Simulation summary

EAM (force field) gives TiTa2W3 (P2/m) a bulk elastic modulus of 220 GPa.
HSE06 hybrid DFT gives V2MoMn (P4/mmm) a mean density of states in a window of roughly ±0.4 eV centred on EF of 0.513 states/eV per atom and a maximum phonon frequency at Γ (simulation cell) of 363.6 cm^-1.
r2SCAN+rVV10 predicts that Hf2S4Se4SnTi (C2/m) has a mean density of states in a window of roughly ±0.4 eV centred on EF of 0.132 states/eV per atom.
SCAN gives Ag2KNaSe2 (P-3m1) a calculated bandgap energy of 0.30 eV.
SevenNet-0 (machine-learned potential) gives Al5Rh4Ta (P4/mmm) (remark: without LO-TO splitting) a highest phonon wavenumber at q = 0 (without LO–TO splitting) of 381 cm^-1.
SevenNet-l3i5 (machine-learned potential) gives CoMn2Ni3 (P2/m) (in the CoNi3Al2 lattice) (remark: without LO-TO splitting) a highest phonon wavenumber at q = 0 (without LO–TO splitting) of 303 cm^-1.
vdW-DF3-opt2 predicts that BrClLi2 (P-4m2) (under 1 GPa pressure) has a V/N of 21.6 Å3/atom.
GFN1-xTB (tight binding) gives Ge3Si (Pmma) (+1.5% equibiaxial strain in (010)) a lowest Γ-point phonon frequency excluding acoustic modes (imaginary reported as negative) of 56.21 cm^-1.
HSE06+D3 predicts that VPO5 (vanadyl phosphate) (P4/nmm) has a V/N of 11.8 Å3/atom. Measurements on VPO5 (Pnma) find a volume of 11.87 Å³/atom (diffraction).
PET-MAD-S 1.6 (machine-learned potential) predicts that AuPd3W2 (Pmm2) (remark: without LO-TO splitting) has a highest phonon wavenumber at q = 0 (without LO–TO splitting) of 216 cm^-1.
r2SCAN meta-GGA gives Cd3HgSeTe3 (P3m1) a hole effective mass (harmonic mean over directions) of 0.119 mₑ.
HSE06 hybrid DFT predicts that HgPb2S5Sn2 (Cm) (+1.5% equibiaxial strain in (010)) (remark: without LO-TO splitting) has a highest phonon wavenumber at q = 0 (without LO–TO splitting) of 339 cm^-1.
PET-OMAD-S (machine-learned potential) gives Al3RuTi2 (P3m1) a lowest Γ-point phonon frequency excluding acoustic modes (imaginary reported as negative) of 77.98 cm^-1.
DFT (PBEsol) predicts that Ca2NiPdZn (Imm2) (under 5 GPa pressure) has a lowest Γ-point phonon frequency excluding acoustic modes (imaginary reported as negative) of 106.8 cm^-1.
r2SCAN-L gives BeS2Zn (I-42d) an effective mass of electrons of 0.41 mₑ.
GFN1-xTB (tight binding) predicts that Pb4SnSe2Te3 (R3m) (-4.5% biaxial strain in the (0001) plane, other dimensions held) has a lowest Γ-point phonon frequency excluding acoustic modes (imaginary reported as negative) of 51.86 cm^-1.
SevenNet-0 (machine-learned potential) predicts that N3ScW (R3c) (remark: doubtful: the cell is unstable against strain in DFT) has an elastic stiffness constant C11 of 217.2 GPa, an elastic stiffness constant C12 of 144.3 GPa, an elastic stiffness constant C13 of 97.57 GPa, an elastic stiffness constant C33 of 206.5 GPa and an elastic stiffness constant C44 of 12.22 GPa.
PET-OMat-S (machine-learned potential) gives Ag2BGaS4 (I-4) a Voigt–Reuss–Hill shear modulus of 21.32 GPa, a polycrystalline Young's modulus (Hill) of 58.21 GPa, an elastic stiffness constant C11 of 100.9 GPa, an elastic stiffness constant C12 of 61.09 GPa, an elastic stiffness constant C13 of 60.80 GPa and an elastic stiffness constant C33 of 84.09 GPa.
r2SCAN meta-GGA gives Mo4Ir3Pt (Fmm2) an EPC constant λ of 0.426 and an electron mean free path at 300 K of 8.130 nm.
r2SCAN meta-GGA gives Sc2VZn (P4/mmm) (remark: not the ground state; doubtful) a V/N of 18.4 Å3/atom.
MACE-MPA-0 (machine-learned potential) gives Nb2Pd (C2/m) a V/N of 17.0 Å3/atom.
DFT-LDA predicts that Cs4Na2PAs (P-6m2) has an effective mass of electrons of 0.16 mₑ.
r2SCAN meta-GGA predicts that Cl2I2Li3Na (C2) has a ⟨ε∞⟩ of 2.704 and a zero-frequency electronic refractive index (directional average) of 1.644.
DFT (PBEsol) gives Pt3Ag2Cu (P-3m1) (+2% uniaxial strain along [11-20]) a V/N of 15.0 Å3/atom.
HSE06 hybrid DFT gives F5Fr2Zn (P4/mmm) (-2% [110] uniaxial strain) (remark: doubtful: the average over energy may be far from the value at the Fermi level itself, and can even change the other way) a mean density of states in a window of roughly ±0.2 eV centred on EF of 0.688 states/eV per atom.
PET-MAD-S 1.6 (machine-learned potential) predicts that BAl2N3 (Cc) (+2% biaxial strain in the (100) plane, other dimensions held) has a strain energy Es of 12.53 meV atom⁻¹ and an avg. in-plane stress (+ = tension) of 10.97 GPa.
mBEEF gives CGeSn2 (I-42d) (remark: doubtful: it includes the strain energy of another functional's geometry) an enthalpy of formation of 0.55 eV/atom.
DFT (PBEsol) gives InLaTe (P4/nmm) a lowest Γ-point phonon frequency excluding acoustic modes (imaginary reported as negative) of 43.23 cm^-1.
TPSS gives W2IrRu (I4/mmm) (remark: doubtful: it includes the strain energy of another functional's geometry) an enthalpy of formation of -0.13 eV/atom.
DFT (PBEsol) gives BiFeLa3 (R3m) ((0001)-plane biaxial strain: +2%, cell clamped out of plane) (remark: without LO-TO splitting) a highest phonon wavenumber at q = 0 (without LO–TO splitting) of 120 cm^-1.
PET-OMat-S (machine-learned potential) gives Al4Au4TiZr3 (C2/m) a V/N of 18.0 Å3/atom.
r2SCAN meta-GGA predicts that HfO6SnSr2 (C2/m) (remark: without LO-TO splitting) has a highest phonon wavenumber at q = 0 (without LO–TO splitting) of 800 cm^-1.